DFT results

Compound & Symmetry & Case & Method & Calculated band gap [eV] & measured \\
\hline
hexagonal CoSn & P6$_3$/mmc, #194 & (10$\bar{1}$0) facet, slab thickness = 10.0 Å & r2SCAN meta-GGA & 0.00 & bulk CoSn (P6/mmm): band gap 0 eV (metallic, no gap) \\
rhombohedral Co$_2$PtNi$_2$ & R$\bar{3}$m, #166 & (10$\bar{1}$1) facet, slab thickness = 8.9 Å & r2SCAN+rVV10 & 0.00 & - \\
tetragonal ScCoFeGe$_2$ & I$\bar{4}$m2, #119 & - & HISS & 0.00 & - \\
hexagonal FeB & P$\bar{6}$m2, #187 & - & HSE06 hybrid DFT & 0.00 & FeB (Pnma): band gap 0 eV (a metal, no gap) \\